Simulation summary

Crystal; Symmetry; System; Method; Remark; Result; experiment
orthorhombic InS; Pnnm; started as Pnnm; LDA; -; volume per atom 22.2 Å^3/atom; volume = 23.29 Å³/atom (diffraction)
intermetallic SmCo2Al3; P6/mmm, hexagonal; +1.5% isotropic strain within the (0001) plane; PBEsol; -; "spin polarization around the Fermi energy 67.90 %; highest spin magnetic moment among all atomic sites 5.401 μ_B; average in-plane stress (tensile positive) 2.038 GPa"; -
barium tin titanium oxide (Ba3SnTi2O9); P4/mmm, tetragonal; uniaxially strained by -1.6% along [001]; PBE; doubtful; hole eff. mass (directional harmonic avg.) 1.179 m_e; -
hafnium tin oxide (Hf3SnO8); P-4m2, tetragonal; at a pressure of 2 GPa; r2SCAN; doubtful; hole eff. mass (directional harmonic avg.) 1.693 m_e; -
intermetallic Ti2IrCu; P21/m, monoclinic; constrained to the Ti2CoCu lattice; LDA; -; "mean nearest-neighbor separation 2.477 Å; mean bond length between the Ir site and its 4 nearest neighbours 2.495 Å"; -
Ta5N6; P63/mcm; +0.5% uniaxial strain along [11-20]; PBE; -; "E_strained − E_unstrained 0.351 meV/atom; axial stress under uniaxial loading (tensile positive) 2.154 GPa"; -
ordered Ge0.5Si0.5O2; P1, triclinic; ordered, space group C2, 75% unlike pairs; PBE+D3(BJ); -; volume per atom 15.2 Å^3/atom; -
lead hafnium niobium oxide (Pb2HfNbO6); P4/mmm, tetragonal; -; SevenNet-0 (machine-learned potential); -; volume per atom 14.2 Å^3/atom; -
copper indium gallium oxide (Cu2InGaO4); Pnnm, orthorhombic; +2% isotropic strain within the (100) plane; GLLB-SC; -; calculated direct band gap 1.365 eV; -
CsYHgSe3; Cmcm; -; PBEsol; -; hole eff. mass (directional harmonic avg.) 0.396 m_e; -
Pb2HfTiO6; P4mm; -; PBE; -; ε(0) 106.0; -
SrAgSeCl; P4/nmm, tetragonal; -; PBEsol; -; formation energy -1.41 eV atom⁻¹; -
calcium gold aluminum oxide (Ca2AuAlO4); P4/mmm, tetragonal; -; LDA; -; DOS within ~0.2 eV of E_F 0.194 states/eV per atom; -
wurtzite Si0.5Ge0.5; P63mc, hexagonal; +3.6% isotropic strain within the (0001) plane; r2SCAN; -; lowest zone-centre optic mode frequency (negative when imaginary) 71.34 cm⁻¹; -
hexagonal Ag2O; P-3m1; +4.5% biaxial strain in the (0001) plane; r2SCAN; without LO-TO splitting; ω_max(Γ) 304 cm⁻¹; unstrained Ag2O (Pn-3m): highest zone-centre phonon = 540 cm⁻¹ (powder, 300 K, far-infrared absorption)
Li3SbO4; I4/mmm, tetragonal; -; SevenNet-0 (machine-learned potential); -; bulk elastic modulus 77 GPa; -
intermetallic Ti2W2Co5Ni; P4/mmm, tetragonal; -; PBE; -; magnetization M 0.55 μB per atom; -
In7GaP4As4; Pmm2, orthorhombic; +1.6% isotropic strain within the (001) plane; PBE; -; volume per atom 27.6 Å^3/atom; -
yttrium scandium indium nitride (Y2ScInN4); P2/m, monoclinic; -; PBEsol; without LO-TO splitting; ω_max(Γ) 572 cm⁻¹; -
FeTe2; P-3m1; -; rev-vdW-DF2; not the ground state; "Fermi-level density of states 1.234 states/eV per atom; average Fermi velocity 2.498 10⁵ m/s; spin polarization around the Fermi energy -65.18 %; highest spin magnetic moment among all atomic sites 1.082 μ_B; total energy with respect to the Pnnm structure 135.1 meV/atom"; -
magnesium cadmium zinc sulfide (MgCd2ZnS4); P3m1, trigonal; +1.5% isotropic strain within the (0001) plane; PBEsol+D3(BJ); -; calculated direct band gap 1.508 eV; -
ZnSnAl4O8; C2/m; +1.5% biaxial strain in the (001) plane; LDA; -; calculated E_g 0.36 eV; -
titanium bismuth iron oxide (TiBiFe2O6); R3, rhombohedral; uniaxially strained by -1.5% along [11-20]; PBE; doubtful: the cells may differ in a second way, such as a distortion that only some of them made, so their differences needn't come from the stated change; average strain perpendicular to the loading direction 0.738 %; -
lithium gold antimonide (LiAu2Sb2); I4/mmm, tetragonal; -; PET-OMat-S (machine-learned potential); -; volume per atom 25.3 Å^3/atom; -
zinc-blende NbN; F-43m, cubic; -; SCAN; doubtful: it includes the strain energy of another functional's geometry; formation energy -0.87 eV atom⁻¹; NbN (phase not stated): formation enthalpy = -59 kcal/mol, or -1.28 eV/atom (298 K)
cobalt thallium gallium oxide (Co4TlGaO7); P63/mmc, hexagonal; -; PBE+U; -; "cell length a 3.387 Å; unit-cell parameter c 32.90 Å"; -
H2SeO3; P1, triclinic; at a pressure of 4 GPa; rev-vdW-DF2; -; calculated E_g 3.85 eV; -
molybdenum cobalt sulfide (Mo2CoS4); C2/m, monoclinic; -2.25% isotropic strain within the (010) plane; PBE; -; "DOS within ~0.2 eV of E_F 0.563 states/eV per atom; E_strained − E_unstrained 13.07 meV/atom; average in-plane stress (tensile positive) -6.010 GPa"; -
potassium manganese hydride (KMnH3); Pm-3m, cubic; NSP calculation; WC; doubtful: it includes the strain energy of another functional's geometry; E − E_FM (FM-initialized reference) 1421 meV per Mn atom; -
yttrium manganese oxide (YMn2O4); I41/a, tetragonal; -; PBE+U; not the ground state; highest spin magnetic moment among all atomic sites 3.444 μ_B; -
NiSbS; P213; +2.4% biaxial strain in the (001) plane; MACE-MPA-0 (machine-learned potential); -; volume per atom 18.2 Å^3/atom; unstrained NiSbS (P213): volume = 17.41 Å³/atom (diffraction)
aluminum nitride (AlN); -; at a pressure of 6 GPa; PBE; -; "cell length a 3.103 Å; unit-cell parameter c 4.969 Å; crystal density 3.284 g/cm^3; mean nearest-neighbor separation 1.886 Å; minimum first-shell distance around Al 1.886 Å; distance from Al to its farthest first-shell neighbor 1.898 Å"; "AlN (P63mc) at ambient pressure: a = 3.112, c = 4.982 Å (300 K); AlN (wurtzite, P63mc) at ambient pressure: density = 3.26 g/cm³ (300 K)"